Computed values

Calculations on a (010) film of Ca2VO4 (about 14 Å thick (on the ordered crystal's own axes), with Sr for the outermost Ca) with HSE06 yield a magnetic moment of 0.14 μB per atom.

With LDA, we obtain for v_Cu[0] in Bi1 Co1 Cu1 Sn1 (P3m1) (36-atom simulation cell, with respect to the elemental phases) (remark: doubtful: it includes the strain energy of another functional's geometry) a formation enthalpy of 0.49 eV.

Calculations on Lu1 O6 Sc1 Y2 (P-6m2) with PBEsol yield a V/N of 13.8 Å^3/atom.

In the lab, undoped Ba2 O6 Sc1 Ta1 (Fm-3m) shows a band gap of 4.66 eV (powder, diffuse reflectance). With r2SCAN, we obtain for Sc_Ta[0] in Ba2 O6 Sc1 Ta1 (P4/mmm) (40-site supercell) a calculated largest spacing between adjacent energy levels near the Fermi level of 3.541 eV and a calculated E_LUMO − E_HOMO of 0.000 eV.

With sX-LDA, we obtain for a Bi1 Cs1 S1 Te1(11-20) slab (R3m) (8.7 Å thick) a calculated energy band gap of 2.04 eV.

Calculations on a S4 Ti5(110) slab (I4/m) (19.7 Å thick) with HSE06 yield a vacuum work function of 3.53 eV.

With HSE06, we obtain for v_Au[0] (site 3 of 3) in Au1 Sn3 (C2) (Sn-rich limit, 32-atom supercell) (remark: doubtful: it includes the strain energy of another functional's geometry) a formation enthalpy of 0.73 eV.

With LDA, we obtain for a slab model of the (110) surface of In2 Mg1 Sc3 (roughly 8 Å in thickness, outermost In sites occupied by Ga) a density of states N(E) averaged over approximately E_F ± 0.2 eV of 1.352 states/eV per atom.

With HISS, we obtain for Ge2 O8 Ti1 Zr1 (Cmm2) a calculated direct gap E_g,dir of 4.471 eV.

With PBEsol, we obtain for N_P in ordered InP0.4As0.6 (C2) (1 of 6 replaced) a substitution energy E_sub of 1.11 eV.

With r2SCAN, we obtain for Au6 Bi1 Sb3 Sn2 (Amm2) a density of states N(E) averaged over approximately E_F ± 0.4 eV of 0.392 states/eV per atom, an arithmetic mean of the Voigt and Reuss shear moduli of 20.48 GPa, a VRH Young's modulus of 56.69 GPa, a mixing energy relative to Au3SnSb2 and Au3SnBi2 in the I4/mmm structure of 2.209 meV/atom, a Poisson's ratio from the Hill-averaged bulk and shear moduli of 0.384 and a longitudinal wave velocity of the polycrystalline aggregate of 3.052 km/s.

With r2SCAN, we obtain for an As2 Ga1 In4 Sb3(100) slab (Imm2) (4.4 Å thick) an average nearest-neighbor distance of 2.632 angstrom, a separation of the film's two opposite outermost atomic planes of 3.147 angstrom and a minimum atomic pair distance r_min of 2.393 angstrom.

With HSE06, we obtain for SrYCuS3 (Cmcm) a calculated largest spacing between adjacent energy levels near the Fermi level of 2.258 eV and a calculated E_LUMO − E_HOMO of 2.258 eV.

Calculations on Sn_Ga in Al1 Ga2 Ir3 (P4/mmm) (1 of 8 replaced) with r2SCAN yield a substitution energy E_sub of 1.43 eV.

Calculations on the (100) surface of NaFeF3 (Pnma) (8.5 Å film) with HISS yield a magnetic moment of 0.80 μB per atom.

Calculations on Ni6 P2 Sr1 (P4/mmm) with r2SCAN yield a cell parameter a of 3.816 angstrom and a lattice constant c of 8.641 angstrom.